Simulation summary

r2SCAN gives perovskite lanthanum hafnium oxynitride a bulk modulus of 189 GPa.
r2SCAN+rVV10 gives Ag2GeTe3 in Cmc21 a bulk modulus of 46 GPa.
r2SCAN gives orthorhombic Al1 B4 Y1 in Cmmm a bulk modulus of 181 GPa.
PBEsol gives orthorhombic Al1 B8 Li1 Y2 in Amm2 a bulk modulus of 174 GPa.
r2SCAN+rVV10 predicts that trigonal Ga2 Ir2 Mg1 in P-3m1 has a bulk modulus of 158 GPa.
r2SCAN gives hexagonal La3 Si8 Th1 in P6/mmm a bulk modulus of 89 GPa.
r2SCAN gives alpha-lithium pentaferrite a bulk modulus of 171 GPa.
r2SCAN+U gives Cr2MoO6 in P42/mnm a bulk modulus of 226 GPa.
r2SCAN predicts that monoclinic Ba1 La1 Nb1 O6 V1 in C2/m has a bulk modulus of 159 GPa.
r2SCAN gives tetragonal Al1 As2 Cs2 Ir2 Se2 in P-4m2 a bulk modulus of 48 GPa.
r2SCAN+U gives CaMoO3 in Pnma a bulk modulus of 178 GPa.
r2SCAN gives TlPO3 in P-421c a bulk modulus of 26 GPa.
r2SCAN+rVV10 predicts that KTlGa2Te3 in C2/m has a bulk modulus of 23 GPa.
PBEsol predicts that trigonal Ba1 Ga2 H1 in P3m1 has a bulk modulus of 43 GPa.
r2SCAN gives monoclinic B2 C16 Ca1 in Cm a bulk modulus of 111 GPa.
r2SCAN predicts that rhombohedral H2 N4 O1 Zr6 in R-3m has a bulk modulus of 223 GPa.
r2SCAN predicts that LiCoO2 in Fd-3m has a bulk modulus of 175 GPa. Measurements on LiCoO2 (R-3m) find a bulk modulus of 149 GPa (powder, high-pressure X-ray diffraction).
r2SCAN predicts that CsCl-type MgRh has a bulk modulus of 129 GPa.
r2SCAN+U gives rhombohedral B2 Ni1 O6 Zn1 in R-3 a bulk modulus of 180 GPa.
r2SCAN predicts that orthorhombic In4 Ni1 Sr1 in Cmcm has a bulk modulus of 56 GPa.
r2SCAN predicts that orthorhombic B4 Dy1 Fe1 in Cmmm has a bulk modulus of 204 GPa.
r2SCAN gives monoclinic Gd1 Lu1 O3 in C2 a bulk modulus of 153 GPa.
r2SCAN gives monoclinic Ca6 O12 Pd3 Sr1 in P2/c a bulk modulus of 115 GPa.
r2SCAN gives Ti5ZnB3N2 in Cmcm a bulk modulus of 212 GPa.